crystal & space group & system & functional & remark & result & expt. \\
\hline
Cu$_{2}$Se$_{2}$SiTe$_{2}$Zn & Fmm2, #42 & - & HSE & - & enthalpy of formation -0.41 eV/atom & - \\
Cs$_{2}$F$_{5}$Ni & P4/mmm, #123 & under uniaxial strain of -3.6% in the [001] direction & HSE & - & a 6.531 Å; lattice constant c 3.978 Å; theoretical density 4.106 g/cm^3; nearest-neighbor distance averaged over all atoms 2.154 Å; shortest Cs–neighbor distance in the first coordination shell 3.087 Å; maximum distance from Cs to its first-shell neighbors 3.265 Å & - \\
AuCuSn$_{8}$ & C222, #21 & - & GGA-PBEsol & without LO-TO splitting & highest phonon wavenumber at q = 0 (without LO–TO splitting) 156 cm^-1 & - \\
BrCdLiS & P3m1, #156 & - & GGA-PBEsol & - & ε(0) 7.0 & - \\
KRhSe2 & R3m & -1.5% biaxial strain in the (0001) plane & HSE12 & - & V/N 22.4 A^3/atom & - \\
CaI$_{6}$Sr$_{2}$ & P$\bar{6}$2m, #189 & - & GGA-PBEsol & - & enthalpy of formation -1.84 eV/atom & - \\
Po$_{2}$SSeZn$_{4}$ & I$\bar{4}$, #82 & under uniaxial strain of +1% in the [110] direction & GGA-PBEsol & without LO-TO splitting & highest phonon wavenumber at q = 0 (without LO–TO splitting) 284 cm^-1 & - \\
Rb2CuBi & Cmcm & - & HSE & without LO-TO splitting & highest phonon wavenumber at q = 0 (without LO–TO splitting) 207 cm^-1 & - \\
V & Pm-3n & - & GGA-PBEsol & - & V/N 13.2 A^3/atom & V (Im-3m): volume = 13.94 Å³/atom (diffraction) \\
AsN$_{2}$SbZr$_{4}$ & P$\bar{6}$m2, #187 & - & GGA-PBEsol & - & bulk elastic modulus 171 GPa & - \\
C$_{6}$GeSi$_{5}$ & Pmm2, #25 & lattice fixed to that of SnSi$_{5}$C$_{6}$ & HSE & - & calculated lowest direct bandgap 2.232 eV & - \\
AlClS & P3m1, #156 & under uniaxial strain of +1.5% in the [1$\bar{1}$00] direction & HSE06+D3 & - & calculated lowest direct bandgap 5.071 eV; E$_{strain}$ 1.315 meV atom⁻¹; axial stress under uniaxial loading (tensile positive) 1.214 GPa & - \\
Ba$_{4}$O$_{5}$Sr & I4/m, #87 & - & evGW0@r²SCAN & - & calculated electronic band gap 3.54 eV & - \\
In5P4Sb & R3m & - & GGA-PBEsol & - & enthalpy of formation -0.15 eV/atom & - \\
GaSSbSe$_{2}$ & R3m, #160 & - & rVV10 & - & m$_{e}$* 0.26 m₀ & - \\
AgBaMg$_{2}$Zn & I4mm, #107 & - & PET-OMat-S (machine-learned potential) & - & minimum optical phonon frequency ω$_{min}$ at the Γ point (imaginary modes negative) 77.27 cm^-1 & - \\